Calculated properties

Calculations on KCuPS₄ in I4̄, tetragonal with PET-OMat-S (machine-learned potential) (remark: without LO-TO splitting) yield a highest Γ-point phonon frequency of 482 cm⁻¹.
With DFT (PBEsol), we obtain for NbW₂Al₆ in C222, orthorhombic a R at 589 nm of 49.29 %, a n(589 nm) of 2.301, an imaginary part of the refractive index at 589 nm of 2.694, a n(193 nm) of 1.805 and an imaginary part of the refractive index at 193 nm of 3.262.
Calculations on CaRuN₃ in Cmcm, orthorhombic with PBEsol+DMFT yield a largest long-lived d-shell local moment in the paramagnetic state of 0.095 μB, a highest instantaneous on-site magnetic moment of the d electrons of 1.573 μB and a quasi-particle mass in units of the bare band mass of 1.078.
Calculations on L10 CoPt with r2SCAN meta-GGA yield a net spin moment of 1.21 Bohr magnetons per atom. Measurements on CoPt (P4/mmm) find a net moment of 1.2 μB/atom.